Calculations on Cl_{Se} (next to 3 Cd and 1 Hg) in Cd₄Hg₃S₅Se₂ [Cm, #8] (substitution level 1/6) with hybrid DFT (HSE06) yield a calculated maximum bandgap in the neighbourhood of the Fermi energy of 0.242 eV and a calculated HOMO-LUMO gap of 0.000 eV.
With hybrid DFT (HSE06), we obtain for Ir_{Ti} in tetragonal strontium titanium oxide [I4/mcm, #140] (substitution level 1/8) (remark: doubtful) a calculated maximum bandgap in the neighbourhood of the Fermi energy of 1.198 eV. Experimentally, undoped SrTiO3 (perovskite, I4/mcm) has a band gap of 3.26 eV (single crystal, 3 K, optical absorption).
Calculations on Seᵢ (q = 0) in scandium sesquiselenide [P-31c, #163] (cell size N_atoms = 40) with hybrid DFT (HSE06) yield a calculated maximum bandgap in the neighbourhood of the Fermi energy of 1.631 eV and a calculated HOMO-LUMO gap of 1.631 eV. As measured, undoped Sc2Se3 (Fddd) has a band gap of 2.13 eV.
With rVV10, we obtain for P_{Se} (next to 4 Hg) in magnesium mercury selenide Mg₃Hg₂Se₅ [I-4m2, #119] (substitution level 1/25) a calculated maximum bandgap in the neighbourhood of the Fermi energy of 0.459 eV and a calculated HOMO-LUMO gap of 0.000 eV.